Simulation summary

compound  space group  system  method  remark  calculated minimum direct energy gap [eV]  measured
AuTlBr4  C2/m  -2.25% biaxial strain in the (010) plane, other dimensions held  DFT-LDA  -  0.655  -
Sb₂O₃  P2₁/c  (010) in-plane biaxial strain of -3.6%, no out-of-plane cell relaxation  GW (G₀W₀@HSE06)  -  3.651  Sb2O3 (Pccn): optical gap = 3.32 eV (taking the transition as direct, at an unstated temperature, by diffuse reflectance, on a powder)
sphalerite-type CdSe  -  biaxially strained by -2% in the (110) plane  r2SCAN-L  -  0.800  unstrained CdSe (sphalerite, F-43m): band gap = 1.7 eV (300 K, direct)
MgTiO₃  C2/m  -  SCAN+rVV10  -  4.309  MgTiO3 (R-3): band gap = 3.7 eV (298 K)
ordered K₂S₀.₅Se₀.₅  R3̄m  -  ωB97X  -  7.271  -
ordered NaBr₀.₂₅Cl₀.₇₅  Amm2  with the lattice vectors of Ag₄BrCl₃  GGA-PBEsol  -  4.618  -
CdHg₂Zn₂Te₅  Imm2  -  vdW-DF-cx+U  doubtful: the gap is so narrow that the bands may be crossed or inverted  0.074  -
Cu2ZnI4  I-42m  -1% uniaxial strain along [100]  DD-RSH-CAM  -  4.143  Cu2ZnI4 (I-42m): band gap = 3.1 eV (film, optical absorption)